C8H11BO4 (P-1): calculated and measured properties

Volume. In the lab it is 9.09 Å³/atom (105 K, diffraction). Calculations give 8.58 Å³/atom with r2SCAN+rVV10.